DFT results

SevenNet-0 (machine-learned potential) predicts that Nb4AsP3 (C2) (+1.5% shear strain between [001] and [010]) has a ΔE vs. the undeformed cell of 0.680 meV per atom and a τ of 0.868 GPa.
r2SCAN meta-GGA predicts that B5P3N2 (R3m) has a directionally averaged hole effective mass (harmonic mean) of 0.312 m0.
HSE06 hybrid DFT predicts that Ba3V2O7 (I4/mmm) (on the lattice of Ba3Zr2O7) has a net spin moment of 0.2 μB per atom.
DFT (PBE) predicts that Au5Pd3Sn8 (P-3m1) (on the lattice of Au5Cu3Sn8) has a density of states N(E) averaged over approximately E_F ± 0.4 eV of 0.403 states/eV per atom.
MACE-MPA-0 (machine-learned potential) predicts that BaSrTa2O6 (P4/mmm) has a second-order elastic constant C44 of 51.79 GPa, a polycrystalline Poisson's ratio ν (Hill average) of 0.317, a polycrystalline longitudinal sound velocity of 5.680 km/s, an isotropic aggregate V_S of 2.941 km/s and a Debye characteristic temperature from elastic data of 409.1 K.
DFT (PBEsol) predicts that Hf2TiGeO8 (P2) (+1.5% uniaxial strain along [001]) has a theoretical E_g of 3.1 eV.
DFT (PBEsol) gives cubic Laves phase LuAl2 (Fd-3m) an atomic volume of 19 Å³ per atom.
rigid-ion Morse (force field) predicts that alpha-quartz silicon(IV) oxide (P3221) (+0.8% biaxial strain in the (0001) plane) has an atomic volume of 13 Å³ per atom. As measured, unstrained SiO2 (P3221) has a volume of 12.56 Å³/atom (diffraction).
DFT (PBEsol) predicts that ZrTiSi2 (Pmc21) has a density of states N(E) averaged over approximately E_F ± 0.4 eV of 0.374 states/eV per atom.
DFT (PBEsol) gives CdHg2ZnS4 (Amm2) (remark: doubtful: the gap is so narrow that the bands may be inverted) a m_e* of 0.05 m0.
DFT (PBEsol) predicts that CuRh2O4 (Fd-3m) (+1% biaxial strain in the (001) plane, other dimensions held) has an average nearest-neighbour interatomic distance of 2.034 angstrom, a d_min(Cu–first shell) of 2.030 angstrom and a longest Cu bond length in the first coordination shell of 2.030 angstrom.
DFT (PBE) predicts that Ga4N3As (Pmm2) (+2.25% shear strain between [010] and [100]) has a density of states N(E) averaged over approximately E_F ± 0.2 eV of 0.087 states/eV per atom, a ΔE vs. the undeformed cell of 1.134 meV per atom and a τ of 1.135 GPa.